Calculated properties

1. antifluorite Li2Te, -3% [001] uniaxial strain: revPBE+D3 mean atomic volume 22 Å3/atom [experimental value: unstrained Li2Te (Fm-3m): volume 22.93 Å³/atom (diffraction)]
2. hexagonal Pd6AlBBi (No. 174), -2.4% [0001] uniaxial strain: PBEsol mean atomic volume 15 Å3/atom
3. CsBa2AsBr2 (P-6m2), -1.5% biaxial strain in the (0001) plane: PBEsol mean atomic volume 39 Å3/atom
4. rhombohedral Bi2Pd4ZrCa (No. 166), pressurized to 8 GPa: PBEsol mean atomic volume 18 Å3/atom
5. WMo2Si6 (C222), -2% uniaxial strain along [100]: PBEsol mean atomic volume 13 Å3/atom
6. rhombohedral GeSe (No. 160): PET-OMAD-S (machine-learned potential) mean atomic volume 22 Å3/atom [experimental value: GeSe (Pnma): volume 22.57 Å³/atom (diffraction)]
7. tetragonal Al2FeLa3O9 (No. 123), biaxially strained by +2.4% in the (001) plane: PET-OMat-S (machine-learned potential) mean atomic volume 12 Å3/atom
8. hexagonal MnBC (No. 187): PBE mean atomic volume 8 Å3/atom
9. rock-salt SnAs: PW91 mean atomic volume 24 Å3/atom
10. cubic PdCs2F6 (No. 225), -2% [111] uniaxial strain: PET-OMAD-S (machine-learned potential) mean atomic volume 20 Å3/atom [experimental value: unstrained PdCs2F6 (Fm-3m): volume 20.25 Å³/atom (diffraction)]
11. tetragonal ZnIr2B2 (No. 139), biaxially strained by -3.6% in the (001) plane: revPBE mean atomic volume 11 Å3/atom [experimental value: unstrained ZnIr2B2 (I4/mmm): volume 11.08 Å³/atom (diffraction)]
12. monoclinic FeNaO2 (No. 12): PBEsol mean atomic volume 10 Å3/atom [experimental value: FeNaO2 (Pna21): volume 13.60 Å³/atom (diffraction)]